First-principles data

We ran MACE-MPA-0 (machine-learned potential) on GaAu2Mn (space group Fm-3m) and found that its volume is 16.8 Å^3/atom.
When CoW5 (space group Cmmm) (-2.25% [100] uniaxial strain) is calculated with GGA-PBEsol, the volume is 14.8 Å^3/atom.
We ran PET-OMat-S (machine-learned potential) on hexagonal zinc sulphide and found that its volume is 20.2 Å^3/atom. As measured, it has a volume of 19.81 Å³/atom (diffraction).
When LiO (lithium peroxide) (space group F-43m) is calculated with TM, the volume is 10.4 Å^3/atom. Experiment gives LiO (P63/mmc) a volume of 8.47 Å³/atom (diffraction).
When Al5Ni2Zr (space group I4/mmm) is calculated with MACE-MPA-0 (machine-learned potential), the volume is 14.7 Å^3/atom.
When PtTiGe (space group P4/nmm) is calculated with r²SCAN, the volume is 18.5 Å^3/atom.
We ran GGA-PBEsol on ZrSeS (space group P-4m2) and found that its volume is 23.9 Å^3/atom.
We ran MACE-MPA-0+D3(BJ) (machine-learned potential) on VMgF6 (space group C2/m) ((100) in-plane biaxial strain of +2%) and found that its volume is 14.9 Å^3/atom.
When ZnAg2IrSc4 (space group R-3m) (at 4 gigapascals) is calculated with PET-MAD-S 1.6 (machine-learned potential), the volume is 17.9 Å^3/atom.
We ran GGA-PBEsol on Sn3NiMn2 (space group Cmmm) and found that its volume is 17.5 Å^3/atom.
We ran PET-OMat-S+D3(BJ) (machine-learned potential) on C6H6In2F2O4 (space group P-1) and found that its volume is 11.0 Å^3/atom.
We ran r²SCAN on AuAgNa8Br6 (space group Immm) and found that its volume is 26.6 Å^3/atom.